{"compound": "Na2PtS2", "space_group": "C2/m", "method": "HSE06", "calculated band gap [eV]": 2.04}
{"compound": "MoSeS", "space_group": "P-6m2", "method": "HSE06", "calculated band gap [eV]": 0.98, "lab value": "MoSeS (P3m1): optical gap 1.68 eV (film, 1 layer, photoluminescence)"}